Computed values

We ran WC on Ti4Si3Ge [P2/m] and found that its density of states within about 0.2 eV of the Fermi level is 0.537 states/eV per atom. We ran PBEsol on rock-salt SrO [Fm-3m] (uniaxially strained by +2% along [001], zero transverse strain) and found that its computed smallest direct gap is 3.214 eV. Experimentally, unstrained SrO (NaCl type, Fm-3m) has a smallest direct gap of 5.79 eV (single crystal, 2 K, direct gap at X point). We ran PBEsol on Sn3Si3C2Ge4 [Pmm2] (-2% biaxial strain in the (100) plane) and found that its volume is 19.5 Å³/atom. We ran SevenNet-l3i5+D3(BJ) (machine-learned potential) on Ta2O5 [Cmmm] and found that its energy relative to the I4/mmm structure is -175.7 meV/atom. We ran PBE on rhombohedral BaTiO3 [R3m] (+1.6% biaxial strain in the (10-10) plane, other dimensions held) (remark: without LO-TO splitting) and found that its top optical phonon is 560 cm-1. As measured, unstrained BaTiO3 (R3m) has a highest zone-centre phonon of 522 cm⁻¹ (single crystal, Raman scattering). We ran mBJ on Sr2SnTiO6 [P4/mmm] (on the lattice of Ba2SnTiO6) and found that its computed band gap is 2.82 eV. When ScNbO4 [P-4m2] is calculated with PBEsol, the volume is 10.4 Å³/atom. We ran PBEsol on WMo5 [P2/m] and found that its density is 11.90 g/cm³, its mean distance to the nearest neighbour is 2.711 Å, its lattice constant a is 2.713 Å, its lattice constant b is 4.445 Å, its lattice constant c is 7.677 Å and its β of the conventional cell is 90.06 °. When W3Mo2CrN6 [C2/m] is calculated with MACE-MPA-0 (machine-learned potential), the lowest optical phonon at the zone centre (negative if imaginary) is 112.3 cm⁻¹. When PtCo2NiB4 [Pm] ((100) plane strained biaxially by -1.5%, remaining dimensions unchanged) is calculated with r2SCAN, the density of states within about 0.2 eV of the Fermi level is 0.471 states/eV per atom, the energy relative to the unstrained cell is 7.716 meV/atom and the mean in-plane stress, positive in tension is -9.958 GPa. When ZrCoGe2 [Pmc21] is calculated with PBE, the net moment is 0.04 μB/atom. We ran MS2 on A15 V3Si [Pm-3n] and found that its density of states within about 0.2 eV of the Fermi level is 1.487 states/eV per atom.